Computed values

## Ba$_{3}$Ru$_{2}$O$_{7}$ in I4/mmm
r²SCAN, with faces that a learned potential relaxed and DFT didn't results
E$_{f}$ (5 nm NP, from slabs relaxed by MLIP, not DFT): -2.075 eV per atom

## Ba$_{3}$CuGa$_{2}$ (131) in C2/c
r²SCAN results
surface energy σ: 0.53 J/m²

## hexagonal Mn5Si3 in P63/mcm
r²SCAN+rVV10 results
magnetization M: 1.74 μB per atom

## Pr4OsAg in F-43m
r²SCAN+rVV10 results
rigidity modulus: 17 GPa
tensile modulus: 47 GPa

## NaInGeSe4 in I-4
r²SCAN+rVV10, without spin-orbit coupling, averaged at 300 K, over all directions results
average hole effective mass: 1.63 m_e

## A15 Zr$_{3}$Hg
r²SCAN+rVV10 results
V/N: 21.5 Å³ per atom
experimental value: volume 21.48 Å³/atom (diffraction)

## NiRhP in P4/nmm, (110) surface, no spin
r²SCAN results
vacuum work function: 4.80 eV

## FeV2O6 in C2/c
r²SCAN+U results
V/N: 13.6 Å³ per atom

## Sm$_{5}$Tl$_{4}$ in I4/mmm
r²SCAN results
B$_{0}$: 56 GPa

## pyrite-type PtSb$_{2}$
r²SCAN+rVV10 results
rigidity modulus: 71 GPa
tensile modulus: 180 GPa

## HgZn$_{2}$Te$_{3}$ in Imm2
r²SCAN+rVV10 results
V/N: 30.1 Å³ per atom

## MnNi6Zn in P4/mmm
r²SCAN results
magnetization M: 0.83 μB per atom